| compound | symmetry | case | method | remark | result | experiment |
|---|---|---|---|---|---|---|
| B1 rubidium fluoride | - | - | BEEF-vdW | - | lattice constant a 5.830 Å | a = 5.64 Å (298 K) |
| hcp Tb | P63/mmc | - | PBE+D3 | - | bulk modulus 41 GPa | bulk modulus = 40.7 GPa |
| disodium peroxide (Na2O2) | P-62m | on the r2SCAN structure | AFQMC | - | cohesive energy 3.16 eV per atom | - |
| cementite (triiron carbide) | - | - | BEEF-vdW, with its ensemble's spread | - | formation energy 0.10 eV per atom | formation enthalpy = 25.1 kJ/mol (298 K) |
| strontium metagermanate (SrGeO3) | Pm-3m | - | vdW-DF2 | - | formation energy -2.32 eV per atom | - |
| half-Heusler CoZrSb | - | - | DFT-LDA | - | bulk modulus 160 GPa | bulk modulus = 135 GPa |
| Ti3GeC2 | P63/mmc | - | r²SCAN+rVV10 | - | bulk modulus 192 GPa | bulk modulus = 169 GPa (sound velocities) |
| orthorhombic copper metagermanate | - | - | revPBE+D3 | - | electronic permittivity 5.61 | electronic permittivity = 3.5 (along x, axis labelled x in source) |
| Ca5B3O9F | Cm | on the r2SCAN structure | QSGW with the vertex | - | computed band gap 8.62 eV | - |
| AlTa4C3 | P63/mmc | - | HSE06+D3 | the same as without the splitting, since it is a metal in HSE06+D3 | highest phonon at Γ with LO-TO splitting 763 cm⁻¹ | - |
| indium trihydroxide (In(OH)3) | R-3 | - | B3LYP | - | computed band gap 4.74 eV | In(OH)3 (cubic, Im-3): band gap = 4.99 eV (powder, UV-vis diffuse reflectance) |
| orthorhombic perovskite sodium trifluoromanganate | - | - | r²SCAN+U | - | bulk modulus 67 GPa | - |
| tetraboron carbide (B4C) | Cm | - | r²SCANh | in the model cell's axes, which needn't be the real crystal's | elastic constant C11 531 GPa; elastic constant C12 98.4 GPa; elastic constant C13 93.2 GPa; elastic constant C33 587 GPa; elastic constant C44 220 GPa; elastic constant C66 202 GPa | - |
| Ti2CS MAX phase | - | - | DFT-LDA | - | formation energy -1.44 eV per atom | - |
| strontium gallium sulfide (SrGa2S4) | Fddd | - | vdW-DF2 | - | volume 25.6 Å³ per atom | - |
| AlTi4N3 | P63/mmc | - | MS2 | - | isotropic shear modulus 164 GPa; isotropic Young's modulus 391 GPa; isotropic Poisson's ratio 0.195; elastic constant C11 435 GPa; elastic constant C12 109 GPa; elastic constant C13 111 GPa | shear modulus = 127 GPa (polycrystal, under 1 vol% TiN), Young's modulus = 310 GPa (polycrystal, 295 K, ultrasonic pulse-echo), Poisson's ratio = 0.22 |